Compound; Symmetry; System; Functional; Remark; Volume per atom [Å^3/atom]; measured
MnFe4Pd2Ni3; P4mm; +0.75% uniaxial strain along [100]; PET-OMat-S (machine-learned potential); -; 12.4; -
ScNiAs; F-43m; -; DFT (LDA); -; 15.4; -
InAl5P6; P31m; -; DFT-PBE; -; 21.7; -
SnSi5; P3m1; -; DFT-PBEsol; -; 22.2; -
NaLi3Cr2O6; P2/c; -; PBE+U; -; 9.4; -
GaS; R3m; -; r²SCAN+D3(BJ); -; 21.4; GaS (P63/mmc): volume = 21.57 Å³/atom (diffraction)
ZrSiO4; Cmmm; -; DFT-PBEsol; -; 10.3; ZrSiO4 (I41/amd): volume = 10.90 Å³/atom (diffraction)
SrInSi2; P4/mmm; at 0.5 GPa; DFT-r2SCAN; -; 22.6; -
WMo; Cmme; +0.75% biaxial strain in the (001) plane; SevenNet-0 (machine-learned potential); -; 16.2; -
ThPt2Ge2; P4/nmm; +1% biaxial strain in the (001) plane; DFT-r2SCAN; -; 19.2; -
CaZrPd2Pb; Cmmm; 3 GPa; DFT-PBEsol; -; 20.0; -
sphalerite-type CdTe; -; -; SevenNet-0 (machine-learned potential); -; 36.4; volume = 34.01 Å³/atom (diffraction)
β-Ge3N4; -; -; rSCAN; -; 12.3; -
SnGe3; P-3m1; -1.6% (0001) biaxial strain; PET-OMat-S (machine-learned potential); -; 26.3; -
SiO2; P6222; at 5 GPa; PET-OMAD-S+D3(BJ) (machine-learned potential); -; 13.2; SiO2 (P6222) at ambient pressure: volume = 13.23 Å³/atom (diffraction)
YAl3O6; R3; +1.6% uniaxial strain along [0001]; DFT-r2SCAN; -; 9.7; -
Sr4Bi3; I-43d; -; DFT-PBE; -; 38.1; volume = 36.81 Å³/atom (diffraction)
ZrN; P63/mmc; uniaxial strain ε = +0.5% along [0001]; PET-OMat-S (machine-learned potential); -; 12.2; unstrained ZrN (Fm-3m): volume = 11.99 Å³/atom (diffraction)
LaOs3Pb2; P6/mmm; -; PET-OMat-S (machine-learned potential); -; 21.4; -
HfSnSe4; Cmmm; -; DFT (LDA); -; 25.8; -
ScSbSeTe2; P21/m; -3% (001) biaxial strain; r²SCAN+D3(BJ); -; 29.2; -
SrMgF4; P4/mmm; -; DFT-PBE; -; 13.5; SrMgF4 (P21): volume = 13.31 Å³/atom (298 K, diffraction)
Mn3GaP; Pm-3m; -; SevenNet-l3i5 (machine-learned potential); not the ground state; 15.3; -
alpha-HgS; -; -; PBEsol+D3(BJ); -; 20.0; volume = 23.55 Å³/atom (diffraction)